crystal & space group & system & measured & method & calculated smallest direct gap [eV] \\
\hline
ScInO3 & R3c & -0.5% biaxial strain in the (10-10) plane & - & HSEsol & 4.367 \\
GeCSi$_{2}$O$_{8}$ & P3, #143 & under 15 GPa pressure & - & HSE06@PBE & 6.664 \\
SrHfO3 & R3m & - & SrHfO3 (Pnma): band gap = 6.1 eV (film, spectroscopic ellipsometry) & GW (G0W0@LDA) & 6.206 \\
AlBN$_{2}$ & Amm2, #38 & under 4 GPa pressure & - & PBE+D3(BJ) & 2.913 \\